First-principles data

At the r²SCAN+D3(BJ) level, 1T-tantalum disulfide (remark: without LO-TO splitting) shows a highest-frequency Γ mode without LO–TO splitting of 383 cm^-1. In experiments on TaS2 (2H, P63/mmc), the highest zone-centre phonon is 400 cm⁻¹ (Raman spectroscopy). At the r2SCAN level, CrCoNi2 [P4/mmm] (remark: without LO-TO splitting) shows a highest-frequency Γ mode without LO–TO splitting of 307 cm^-1.